First-principles data

When ordered PbZr0.5Ti0.5O3 in P4mm is calculated with GW (G0W0 from PBEsol), the computed energy band gap is 3.61 eV.
We ran DFT-LDA on InBN2 in P3m1 and found that its computed energy band gap is 0.93 eV.
We ran DFT-LDA on the (11-20) TaSi2C3 surface in P3m1 (4.7 Å film) and found that its computed energy band gap is 0.00 eV.
When the (001) PtRuGeSi surface in P2_1 (14.8 Å film) is calculated with r2SCAN meta-GGA, the computed energy band gap is 0.00 eV.
In experiments on BiI3 (6-layer polytype, R-3), the band gap is 2.8 eV (film, 1 layer, scanning tunnelling spectroscopy). We ran HSE06@PBE on a sheet of rhombohedral BiI3 in R-3 (2 layers) and found that its computed energy band gap is 3.18 eV.
Experimentally, HfO2 (phase not stated) has a band gap of 6.0 eV (gate dielectric). We ran HSE03 on the (100) surface of HfO2 in P42/nmc (5.4 Å film) and found that its computed energy band gap is 3.69 eV.
When SnHfO4 in I4_1/a is calculated with DFT (PBE), the computed energy band gap is 2.90 eV.
When bulk AgCuS (room-temperature orthorhombic (beta), Cmc21) is measured, the band gap is 0.9 eV (optical diffuse reflectance). When the (010) surface of AgCuS (silver copper sulfide) in Cmcm (10.1 Å film) is calculated with r2SCAN meta-GGA, the computed energy band gap is 0.59 eV.
We ran DFT (PBEsol) on the (100) ordered CdS0.4Se0.4Te0.2 surface in I-4m2 (8.6 Å film) and found that its computed energy band gap is 1.15 eV.
When a sheet of ordered Sn0.5Ge0.5SSe in Pm (1 layer) is calculated with vdW-DF-C09, the computed energy band gap is 0.45 eV.
We ran PBE0@PBE on lanarkite (Pb2SO5) and found that its computed energy band gap is 5.17 eV.
We ran r2SCAN meta-GGA on the (11-20) surface of In2GaPAs2 in P3m1 (8.4 Å film) and found that its computed energy band gap is 1.33 eV.
Measurements on bulk Cu3Pt (ordered L1_2, Pm-3m) find a band gap of 0 eV (metallic, no gap). We ran RPBE on the (111) surface of Cu3Pt in Pm-3m (6.5 Å film) and found that its computed energy band gap is 0.00 eV.
We ran DFT (PBE) on the (100) AlInO3 surface in C2/m (6.3 Å film) and found that its computed energy band gap is 2.65 eV.
We ran DFT (PBEsol) on the (010) ordered Zr0.5Ti0.5N surface in Pmmn (4.5 Å film) and found that its computed energy band gap is 0.00 eV.
When ZnTe (F-43m) is measured, the band gap is 2.3 eV (zincblende). We ran r²SCAN0 on ZnTe (zinc telluride) in F-43m and found that its computed energy band gap is 3.38 eV.